Calculated properties

Q: What does DFT (LDA) give for NbMoGa6 (space group P4/mmm) (on the lattice of NbMoAl6)?
A: The density of electronic states g(E) within roughly 0.2 eV on either side of the Fermi level is 0.458 states/eV per atom, the spin polarization P close to the Fermi level is 17.64 % and the maximum local spin moment is 0.278 μB.

Q: What does PET-OMat-S (machine-learned potential) give for CoVRhSe4 (space group Cm, no. 8)?
A: The formation energy per atom is -0.45 eV/atom.

Q: What does MS-B86bl give for ordered Sn0.4Ge0.6Te (space group Immm, no. 71)?
A: The V/N is 28.4 Å^3/atom.

Q: What does HSE06+D3(BJ) give for C4H5F2NO2 (space group P21/c, no. 14) (P = 4.5 GPa)?
A: The V/N is 7.7 Å^3/atom.
In the lab, C4H5F2NO2 (P21/c) at ambient pressure shows a volume of 9.49 Å³/atom (293 K, diffraction).

Task: estimate the PET-MAD-S 1.6+D3(BJ) (machine-learned potential) result for Na2MgSnS4 (space group I-42m, no. 121) (remark: without LO-TO splitting).
Answer: highest Γ-point phonon frequency 388 1/cm

Q: What does DFT-PBEsol give for HfV2C2 (space group Immm, no. 71)?
A: The density of electronic states g(E) within roughly 0.2 eV on either side of the Fermi level is 0.339 states/eV per atom, the polycrystalline shear modulus in the Voigt-Reuss-Hill approximation is 151.2 GPa, the E_VRH is 367.7 GPa, the ν (Hill average) is 0.216, the longitudinal sound speed in the polycrystalline material is 6.980 km s⁻¹ and the shear sound speed (polycrystalline) is 4.203 km s⁻¹.

Task: estimate the SOGGA result for Co4NiSi5 (space group P4/m) (remark: doubtful: it includes the strain energy of another functional's geometry).
Answer: formation energy per atom -0.60 eV/atom

Q: What does rev-vdW-DF2 give for VReSe3Te (space group Pm) (-2% biaxial strain in the (001) plane)?
A: The V/N is 21.2 Å^3/atom.

Q: What does vdW-DF2 give for MgAs2O6 (space group P-31m)?
A: The V/N is 10.8 Å^3/atom.

Q: What does PET-MAD-S 1.6 (machine-learned potential) give for ordered PbS0.25Se0.5Te0.25 (space group P4mm, no. 99)?
A: The V/N is 30.7 Å^3/atom.

Task: estimate the SevenNet-0+D3(BJ) (machine-learned potential) result for W2S3Se (space group Cm) (-1.2% biaxial strain in the (100) plane).
Answer: V/N 17.6 Å^3/atom

Q: What does DFT-PBEsol give for Rb5AgO2Te (space group P4/mmm) (remark: doubtful)?
A: The m_h* (harmonic average over directions) is 1.891 mₑ.

Task: estimate the GAM result for SrLaCuS3 (space group Cmcm, no. 63) (uniaxially strained by +1.6% along [010]).
Answer: theoretical band-gap energy 1.85 eV
Experiment gives unstrained SrLaCuS3 (alloy, Pnma) a band gap of 1.86 eV (diffuse reflectance).

Q: What does DFT (LDA) give for Pt7Ni (space group Fm-3m, no. 225) (non-spin-polarized) (remark: doubtful: it includes the strain energy of another functional's geometry)?
A: The ΔE relative to the ferromagnetic (FM) start is 30.86 meV per Ni atom.

Q: What does rev-vdW-DF2 give for CaPS3 (space group R-3, no. 148)?
A: The m_h* (harmonic average over directions) is 1.428 mₑ.

Q: What does DFT-PBEsol give for Sc2AlNbO7 (space group C2/m, no. 12) (C2/m atomic arrangement with 0% mixed pairs)?
A: The V/N is 13.1 Å^3/atom.

Task: estimate the DFT-r2SCAN result for ordered Fe5Sn0.5Ge0.5 (space group C2/m, no. 12).
Answer: average distance from the Ge site to its 14 nearest neighbors 2.697 angstrom

Task: estimate the PBEsol+D3 result for LaAuGa2Al4 (space group P4/mmm, no. 123).
Answer: theoretical band-gap energy 0.00 eV

Q: What does HSE06+BSE give for wurtzite MgTe (space group P63mc) (+5.4% shear strain between [1-100] and [11-20])?
A: The index of refraction at 589 nm (excitons included) is 2.751.

Task: estimate the DFT-PBEsol result for Hf2MnCo3 (space group R-3m, no. 166) ((0001) biaxial strain, ε_∥ = -1.5%, ε_⊥ = 0).
Answer: density of electronic states g(E) within roughly 0.2 eV on either side of the Fermi level 1.109 states/eV per atom, spin polarization P close to the Fermi level 7.00 %, maximum local spin moment 1.683 μB, orbital moment of the most magnetic element -0.002 μB, E_strain 8.585 meV/atom and ⟨σ_∥⟩ (tension positive) -7.217 GPa

Task: estimate the MACE-MPA-0 (machine-learned potential) result for MgZn5Se6 (space group R32, no. 155).
Answer: V/N 24.2 Å^3/atom

Q: What does DFT-r2SCAN give for NbMo7 (space group P4/mmm, no. 123) (P = 5 GPa)?
A: The volume change is -1.830 %.

Q: What does GW (G0W0@r2SCAN) give for C4H10F4GeS2 (space group P21/c) (at 4.5 GPa)?
A: The theoretical smallest direct gap is 7.554 eV.

Q: What does DFT-PBEsol give for Co2AgAl4 (space group R-3m, no. 166) (FM state)?
A: The V/N is 13.7 Å^3/atom.

Q: What does MACE-MPA-0 (machine-learned potential) give for ScNbMnFe (space group P42/mmc, no. 131)?
A: The V/N is 14.9 Å^3/atom.

Q: What does DFT (LDA) give for Al4Zr2C5 (space group R-3m, no. 166) (uniaxially strained by +0.5% along [1-100])?
A: The density of electronic states g(E) within roughly 0.4 eV on either side of the Fermi level is 0.174 states/eV per atom.

Q: What does DFT-PBEsol give for Ba3Ga2Ge2 (space group Immm, no. 71)?
A: The formation energy per atom is -0.59 eV/atom.

Q: What does DFT-r2SCAN give for KBiTi2O6 (space group R3, no. 146)?
A: The theoretical smallest direct gap is 2.958 eV.
In the lab, K0.5Bi0.5TiO3 (alloy, P4mm) shows an optical gap of 3.01 eV (ceramic, direct, UV-visible).

Q: What does DFT-r2SCAN give for CaPd5AlGa (space group Cmmm, no. 65)?
A: The V/N is 15.8 Å^3/atom.

Task: estimate the DFT-PBEsol result for ScPtCuAl (space group F-43m, no. 216).
Answer: density of electronic states g(E) within roughly 0.2 eV on either side of the Fermi level 0.474 states/eV per atom, average Fermi velocity 5.563 10⁵ m/s, polycrystalline shear modulus in the Voigt-Reuss-Hill approximation 39.60 GPa, E_VRH 109.0 GPa, elastic stiffness constant C11 177.3 GPa and elastic stiffness constant C12 130.6 GPa

Q: What does DFT-HSE06 give for FeZrF6 (space group P4/mmm, no. 123) (P4/mmm atomic arrangement with 67% mixed pairs)?
A: The maximum local spin moment is 3.761 μB.

Task: estimate the DFT-PBEsol result for InGaAl3O8 (space group Cm).
Answer: V/N 10.4 Å^3/atom